Calculated properties

compound & space group & method & D(E) averaged from about 0.2 eV below to about 0.2 eV above E_F [states/eV per atom] & VRH shear modulus G [GPa] & VRH-averaged elastic modulus E [GPa] & elastic modulus C11 [GPa] & elastic modulus C12 [GPa] & elastic modulus C44 [GPa] & measured \\
\hline
rock-salt TiC & Fm3̄m, no. 225 & PBEsol & 0.150 & 189.1 & 459.4 & 559.0 & 123.5 & 172.1 & shear modulus 187 GPa (single-crystal shear modulus on the glide plane), Young's modulus 450 GPa, C11 500 GPa (cubic, single crystal, 298 K), C12 113 GPa (cubic, single crystal, 298 K), C44 175 GPa (cubic, single crystal, 298 K) \\